First-principles data

Task: estimate the DFT-r2SCAN result for orthorhombic CaScNi (Cmcm).
Answer: calculated density 3.29 g/cm³, energy relative to competing phases 78 meV/atom, cohesive energy per atom 3.82 eV atom⁻¹ and density of states at the Fermi level 0.86 per eV per atom

Task: estimate the DFT-HSE06 result for tetragonal CuInSiS₄ (I4̄).
Answer: calculated minimum direct band gap 2.80 eV and calculated E_gap with SO coupling 2.72 eV

Task: estimate the DFT-r2SCAN result for rhombohedral Sr₂NiSi (R3m).
Answer: E_form -0.4 eV atom⁻¹

Q: What does DFT-HSE06 give for trigonal Cd₂SeS (P3m1)?
A: The valence band complexity factor Nv*K* from HSE06 is 1.1, the smallest principal hole effective mass (HSE06) is 0.48 m_0, the HSE06 hole effective mass along the heaviest direction is 2.55 m_0, the minimum same-k energy spacing between the topmost valence band and the next near the valence band maximum in HSE06 is 0.12 eV, the assured p-type complexity factor at the HSE06 level is 1.1 and the assured HSE06 hole DOS effective mass is 0.67 m_0.

Q: What does r2SCANh give for monoclinic HfV₃O₉ (Cc)?
A: The E_form is -2.8 eV atom⁻¹.

Task: estimate the DFT-HSE06 result for orthorhombic SrHgSiSe₄ (Ama2).
Answer: calculated bandgap energy 2.4 eV

Task: estimate the DFT-r2SCAN result for BaMg(CO3)2 (R-3c).
Answer: calculated density 3.83 g/cm³, energy relative to competing phases 1 meV/atom and cohesive energy per atom 5.93 eV atom⁻¹
When BaMg(CO3)2 (norsethite, R32) is measured, the density is 3.838 g/cm³ (298 K, X-ray).

Task: estimate the HSE06 with spin-orbit coupling result for triclinic PbMg₁₅Ta₈N₂₄ (P1).
Answer: HSE06+SOC band gap 2.55 eV, VBM spin splitting (HSE06) 2 meV, linear-in-k spin-splitting parameter of the valence band edge from HSE06 0.05 eV Å, Rashba-like share of the spin pattern at the top of the valence band (HSE06 hybrid functional) 0.00 %, HSE06 spin splitting at the conduction band minimum 94 meV and coefficient of the k-linear term in the conduction-band-edge spin splitting calculated with HSE06 0.49 eV Å

Task: estimate the DFT-r2SCAN result for ScTa3N4 (Pm-3m).
Answer: net magnetic moment μ 0.0 μ_B/atom

Task: estimate the DFT-HSE06 result for rhombohedral GeV₁₆Si₇O₅₆ (R3̄).
Answer: calculated bandgap energy 3.8 eV

Task: estimate the RPBE result for tetragonal Fe₂Al₃(0 0 1) surface (I4/mmm).
Answer: adsorption energy of atomic oxygen at the GGA-RPBE level -0.71 eV, adsorption energy of atomic carbon at the GGA-RPBE level 2.73 eV and carbon adsorption energy minus oxygen adsorption energy calculated with the RPBE functional 3.43 eV

Task: estimate the r2SCAN+U+rVV10 fit to orders result for β-BiFeO₃ (Pnma) (transition: Néel).
Answer: mean-field Néel temperature T_N from energy mapping 751 K, Weiss constant from a fit to ordered spin states -871 K, width of the magnon spectrum from mapping the energies of magnetic orders onto a spin model 77 meV and magnon velocity vm by energy-mapping analysis 25.9 km/s
As measured, BiFeO3 (R3c) has a highest magnon energy of 72.5 meV (at 5 K, by inelastic neutron scattering, on co-aligned single crystals).

Q: What does r2SCAN+rVV10 give for hexagonal BaPtBi (P6̄m2)?
A: The calculated density is 9.75 g/cm³, the energy relative to competing phases is 10 meV/atom, the cohesive energy per atom is 4.50 eV atom⁻¹ and the density of states at the Fermi level is 0.65 per eV per atom.

Q: What does DFT-r2SCAN give for tetragonal RuIr₃ (I4/mmm)?
A: The volume per atom is 14 Å³ per atom.

Task: estimate the a calculation of the electrons' pair interaction (RPA screening on LDA's bands, with Morel-Anderson retardation) result for tetragonal Ni₆InTe₂ (I4mm).
Answer: Coulomb pseudopotential μ* for a phonon energy of 25 meV 0.09

Q: What does r2SCAN+rVV10 give for monoclinic C₆H₁₄O₄N₄S (C2/c)?
A: The bulk modulus K is 20 GPa.